When WC-type CrC is calculated with PBE, the theoretical density is 6.42 g/cc, the cohesive energy Ec is 6.02 eV per atom and the D(EF) is 0.33 per eV per atom. We ran HSE06 on Pt2SeI2 in I-4m2 and found that its calculated Eg is 1.1 eV. We ran r2SCANh on rhombohedral BaBiO3 and found that its volume per atom is 16 Å³ per atom. As measured, it has a volume of 16.58 Å³/atom (diffraction). We ran PBE on WB in P213 and found that its G is 120 GPa and its elastic modulus is 317 GPa. Measurements on WB (β, orthorhombic Bf CrB-type, Cmcm) find a Young's modulus of 608 GPa. We ran r2SCAN on Li3Fe3Te2O12 in P2 and found that its maximum local magnetic moment is 3.92 Bohr magnetons, its net magnetization is 0.00 T and its energy by which FM order is favored over the best competing order is -122 meV per magnetic atom. When NaBiW2O8 in P-1 is calculated with HSE06, the total magnetic moment per atom is 0.0 Bohr magnetons per atom. When LiOH in Cc is calculated with r2SCAN+rVV10, the volume per atom is 8 Å³ per atom. Experimentally, LiOH (P4/nmm) has a volume of 9.08 Å³/atom (diffraction). We ran r2SCAN+U on Cs4Mn3F12 in Cmmm and found that its volume per atom is 18 Å³ per atom. We ran r2SCAN on AgPdF3 in R-3c and found that its maximum local magnetic moment is 1.29 Bohr magnetons, its net magnetization is 0.00 T and its energy by which FM order is favored over the best competing order is -182.8 meV per magnetic atom. When LaNiReO6 in P2_1/m is calculated with PBEsol, the calculated Eg is 1.1 eV. When Ti2RuOs in Fm-3m is calculated with r2SCAN, the theoretical density is 11.06 g/cc, the energy above the convex hull of competing phases is -2 meV/atom, the cohesive energy Ec is 6.77 eV per atom and the D(EF) is 0.19 per eV per atom. When Fe3NiSi4 in R3 (no spin) is calculated with r2SCAN, the volume per atom is 11 Å³ per atom. We ran r2SCAN on M'-YTaO4 in P2/c and found that its bulk modulus is 157 GPa. We ran PBE on Sr3BrCl2F3 in C2/m and found that its enthalpy of formation is -3.2 eV per atom. When ZrBr in P4/nmm is calculated with PBE, the theoretical density is 5.23 g/cc, the energy above the convex hull of competing phases is 270 meV/atom, the cohesive energy Ec is 4.53 eV per atom and the D(EF) is 0.98 per eV per atom. When LuNi5 in P6/mmm is calculated with r2SCAN, the maximum local magnetic moment is 0.52 Bohr magnetons, the net magnetization is 0.29 T, the magnitude of the spin polarization at the Fermi level is 52 % and the energy by which FM order is favored over the best competing order is 26 meV per magnetic atom.